DFT results

* HfGe2 in C2/m: DFT-r2SCAN volume 18.5 Å³ per atom [experiment: HfGe2 (Cmcm): volume = 18.03 Å³/atom (diffraction)]
* MgZnBeTe3 in Cc: r²SCAN+rVV10 net magnetic moment 0.00 μB per atom
* Sc3AlO6 in Ia-3: DFT-r2SCAN bulk modulus 190 GPa
* RbSrCl3 in Pnma, (010) face: DFT-r2SCAN surface energy 0.24 J/m²
* CaSnN2 in R-3m, Al on Sn's site: the study of a defect (r²SCAN+rVV10, against HSE06's band edges, with one trapped carrier's self-interaction removed) defect's formation energy in mid-gap, under the growth that favours it 1.41 eV
* BaZn3Se4 in P3_121: r²SCAN+rVV10 bulk modulus 50 GPa
* ordered Hg0.25Cd0.75Te in I-42m, interstitial hydrogen: r²SCAN+rVV10, against HSE06's band edges defect's deepest level, from the nearer band edge 0.11 eV, defect's donor level, below the conduction-band bottom 0.11 eV, defect's acceptor level, above the valence-band top 1.04 eV, formation energy of interstitial H⁺ at the valence-band top 1.13 eV
* Ca2SnGeTe4 in R-3m, (01-18) face: DFT-r2SCAN ionization potential 4.50 eV
* Th2ZrN3 in P-3m1: DFT-r2SCAN net magnetic moment 0.00 μB per atom
* MoRe2B in Cmcm: DFT-r2SCAN density 15.86 g/cm³, energy above competing phases -16 meV/atom, cohesive energy 7.01 eV/atom, states at Fermi level 0.43 per eV per atom
* Mg6ZnAlSbTe7 in Pmn21: DFT-HSE06 calculated least direct gap 2.35 eV
* Be4PoSe3 in Pmm2, interstitial hydrogen: the study of a defect (r²SCAN+rVV10, against HSE06's band edges) defect's formation energy in mid-gap, under the growth that favours it 1.52 eV
* Ra3SiO5 in I4/mcm: DFT-r2SCAN net magnetic moment 0.00 μB per atom
* Ti8Sn15TeO48 in Cm: DFT-HSE06 calculated band gap with spin-orbit coupling 2.16 eV, density 6.11 g/cm³, energy above competing phases 58 meV/atom
* BaHf12S8 in P2_1/m: DFT-r2SCAN volume 21.3 Å³ per atom
* V16Cd8C11 in R-3m: DFT-r2SCAN formation energy -0.45 eV per atom
* Mn3Fe9Si4 in Amm2: DFT-r2SCAN largest atomic moment 2.67 μB, magnetisation 1.86 T, size of the spin polarisation at Fermi level 2 %, lead of parallel spins over the best other order 6 meV per magnetic atom [experiment: Fe2.25Mn0.75Si (alloy, Fm-3m): ordered moment = 2.3 μB (for Fe, B site, neutron diffraction), saturation moment per atom = 0.65 μB (saturation magnetization)]
* Ta7V7MoPoO40 in Cm: r²SCANh density 4.59 g/cm³, energy above competing phases 12 meV/atom
* (COS)(CO2)8 in Cm, N on O's site: the study of a defect (r²SCAN+rVV10, along one configuration coordinate) width of the defect's emission band at half its height, at 300 K 0.38 eV, defect's Huang-Rhys factor 3.0
* CuGa2AsSe2 in I-4m2: DFT-r2SCAN bulk modulus 70 GPa
* AgSbO3 in F-43m, (331) face: DFT-r2SCAN (remark: may be polar) surface energy 1.29 J/m²
* Ca7In2O10 in P-1, (103) face: DFT-r2SCAN ionization potential 4.46 eV
* BiAsO3 in P21/c, neutral Bi vacancy, Bi-rich: r²SCAN+rVV10 formation energy 4.40 eV
* Mg3Sc2GeS4 in Cm: HSEsol net magnetic moment 0.00 μB per atom